* FeIr4ZnGa2 (P4/mmm, no. 123), N_i^{0} center, 32-atom cell, from the pure elements: SevenNet-l3i5 (machine-learned potential) (remark: doubtful: it relaxed to a cell whose proportions differ from the given one's by over 8%) formation energy E_f 1.52 eV
* MgScZnIn (F-43m, no. 216): DFT-PBEsol V/N 19.5 Å^3/atom
* Mg2TiAu3(1 0 1) (P4/mmm, no. 123), 12.0 Å film: hybrid DFT (HSE06) electron work function 3.91 eV
* ε-indium sulfide, I_S center, 1 in 18: DFT (r2SCAN) cell parameter a 6.674 angstrom, c lattice constant 18.19 angstrom, average bond length at the dopant site (4 nearest neighbors) 3.148 angstrom, relative change in mean atomic volume 4.599 %
* Zr3Pt4Sb4 (I-42m, no. 121), Sb_Zr^{0} center (site 1 of 2), 33-atom cell, from the pure elements: DFT (r2SCAN) formation energy E_f 3.43 eV
* Ga6AlBN4As4 (P1, no. 1): PET-OMat-S (machine-learned potential) V/N 16.1 Å^3/atom
* Hf2RhNiCu2Al2 (P-4m2), Pd substituting for Rh, 1 in 4: r2SCAN+rVV10+SOC density of electronic states g(E) within roughly 0.4 eV on either side of the Fermi level 0.458 states/eV per atom
* MnFeAl4(1 0 1) (P4/mmm, no. 123), 11.3 Å film: WC calculated band-gap energy 0.00 eV
* Ba2TbSbO6 (Fm-3m), Gd substituting for Tb, 1 in 4: DFT (r2SCAN) total spin magnetic moment of the cell 25 μB, largest on-site spin moment 6.830 μB
* Rh2ZnSn4 (R-3m, no. 166), Cu_Zn center, 1 in 4: DFT (r2SCAN) cell parameter a 4.301 angstrom, c lattice constant 26.98 angstrom, average bond length at the dopant site (2 nearest neighbors) 2.687 angstrom, relative change in mean atomic volume -1.036 %
* Nb2Pt3S8Se2 (P-3m1, no. 164), v_Pt^{0} center (next to 6 Se), 45-atom cell: HSE06+D3(BJ) (remark: doubtful: the cells may differ in a second way, such as a distortion that only some of them made, so their differences needn't come from the stated change) density of electronic states g(E) within roughly 0.4 eV on either side of the Fermi level 0.184 states/eV per atom
* Mg5Pt3 (I4/mcm), (101) surface, 11.7 Å film: r2SCAN+SOC electron work function 3.69 eV
* HgZnS2(0 1 0) (Pna2_1, no. 33), 11.9 Å film: hybrid DFT (HSE06) calculated band-gap energy 2.32 eV
* Ti6RhCu (I4/mmm): DFT-PBEsol formation energy -0.25 eV atom⁻¹
* La2Mo2O7 (I4_1/amd, no. 141), S_O center (next to 4 La), 1 in 28: DFT (r2SCAN) cell parameter a 7.557 angstrom, c lattice constant 10.70 angstrom, average bond length at the dopant site (4 nearest neighbors) 2.500 angstrom, relative change in mean atomic volume 2.811 %
* 1T-silicon ditelluride, Cu_Si center, 1 in 9: DFT (r2SCAN) (remark: doubtful: it includes the strain energy of another functional's geometry) ΔE_sub 0.12 eV
* PdNiCu4 (P4/mmm, no. 123): PET-OMat-S (machine-learned potential) C44 97.78 GPa, VRH Poisson's ratio 0.358, speed of sound (longitudinal, polycrystalline) 4.868 km/s, transverse elastic wave velocity in the polycrystal 2.291 km/s, elastic Debye temperature θD 333.3 K
* Ti2Al5 (C2/m, no. 12): DFT (r2SCAN) cell parameter a 12.18 angstrom, lattice parameter b 2.890 angstrom, c lattice constant 6.995 angstrom, D_calc 3.357 g/cm3, ⟨dNN⟩ 2.784 angstrom, β angle of the conventional unit cell 112.0 deg
* In3GaN2As2 (Cm), (010) surface, 5.7 Å film: DFT (r2SCAN) EA 4.37 eV
* W3VS6Se2 (Imm2), As substituting for S (next to 3 W), 1 in 12: GFN1-xTB (tight binding) (remark: doubtful: it relaxed to a cell whose proportions differ from the given one's by over 8%) density of electronic states g(E) within roughly 0.4 eV on either side of the Fermi level 0.597 states/eV per atom
* Ag5Sn (Cmmm), (010) surface, 18.1 Å film: r2SCAN+D3(BJ) electron work function 4.16 eV
* ruthenium diboride (Pmmn, no. 59): DFT-PBEsol V/N 8.8 Å^3/atom; vs lab value: volume 8.97 Å³/atom (diffraction)
* Li2TiTeO6 (R3), Mn substituting for Li (3-fold site), 1 in 8: DFT-PBEsol (remark: doubtful: the moment doesn't fit the electron count, so bands are partly filled on this k-mesh) total spin magnetic moment of the cell 4.889 μB, largest on-site spin moment 4.023 μB
* CsTlO2 (R-3m): MACE-MPA-0+D3(BJ) (machine-learned potential) bulk modulus B0 74 GPa
* Sc2Pt2Ga3Al (Cm, no. 8), v_Sc^{0} center (next to 3 Al, 7 Ga and 3 Pt), 32-atom cell, from the pure elements: optB88-vdW (remark: doubtful: it includes the strain energy of another functional's geometry) formation energy E_f 3.04 eV
* ZrNb3Ru (R3m, no. 160): MS-PBEl (remark: doubtful: it includes the strain energy of another functional's geometry) mixing energy relative to Zr4Ru and Nb4Ru in the R-3m structure 76.91 meV per atom
* Ba2MgSO6(1 1 0) (Fm-3m, no. 225), 8.2 Å film: DFT (r2SCAN) ⟨dNN⟩ 1.943 angstrom, height difference between the highest and lowest nuclei in the film 7.784 angstrom, smallest interatomic separation 1.528 angstrom
* Pb3S2Se(0 1 0) (C2/c, no. 15), 12.7 Å film: DFT (r2SCAN) EA 3.41 eV
* CoAu8(1 0 0) (I4/mmm, no. 139), 13.0 Å film: DFT (r2SCAN) (remark: not the ground state) net spin moment 0.24 μB/atom
* BaGaGeH (P3m1), (11-20) surface, 4.3 Å film: DFT (r2SCAN) surface energy per unit area 0.73 J m-2
* PtTaNbS4Se2 (Cm): HSEsol density of electronic states g(E) within roughly 0.4 eV on either side of the Fermi level 0.114 states/eV per atom
* Ba3MgLa3Se8 (R-3m, no. 166), v_Se^{0} center (5-fold site), 30-atom cell, from the pure elements: r2SCAN+SOC (remark: doubtful: it includes the strain energy of another functional's geometry) formation energy E_f 4.95 eV